Calculated properties

GaAlNSb (P3m1) by SevenNet-l3i5 (machine-learned potential) -> formation energy per atom -0.25 eV per atom
Cs3BrI2 (P4/mmm) by DFT-LDA -> average electron effective mass 0.28 m_0
Hg$_{2}$BiBr (R$\bar{3}$m) by MACE-MPA-0 (machine-learned potential) -> C11 29.87 GPa, C12 34.90 GPa, C13 32.82 GPa, C33 43.79 GPa, C44 -0.16 GPa
ordered Ta$_{0.5}$Nb$_{0.5}$MoIr$_{2}$Si$_{2}$ (Pm), biaxially strained by -0.8% in the (001) plane by GGA-PBEsol -> density of states N(E) averaged over approximately E$_{F}$ ± 0.4 eV 0.526 states/eV per atom, spin polarization near the Fermi level 2.02 %, maximum spin magnetic moment on a single atom 0.293 μ_B, ΔE vs. the undeformed cell 2.893 meV per atom, avg. in-plane stress (+ = tension) -3.809 GPa
KBiZr$_{2}$O$_{6}$ (Pmm2), uniaxial ε_[010] = +3.6%, ε$_{⊥}$ = 0 by GGA-PBE -> mean distance to the closest neighbouring atom 2.176 Å, shortest bond length from Zr to its first coordination sphere 1.985 Å, maximum distance from Zr to its first-shell neighbors 2.315 Å
L12 Mg$_{3}$In by GGA-PBEsol -> V/N 22.1 Å3/atom
2H-CuGaO$_{2}$ (P6$_{3}$/mmc), biaxially strained by +1% in the (11$\bar{2}$0) plane by DFT-LDA (remark: doubtful) -> hole eff. mass (directional harmonic avg.) 2.948 m_0
AlN, at the lattice parameters of WN by PET-MAD-S 1.6 (machine-learned potential) (remark: without LO-TO splitting) -> top zone-centre optical mode 877 cm-1; vs lab value: AlN (F-43m): highest zone-centre phonon = 646 cm⁻¹ (film, infrared spectroscopic ellipsometry)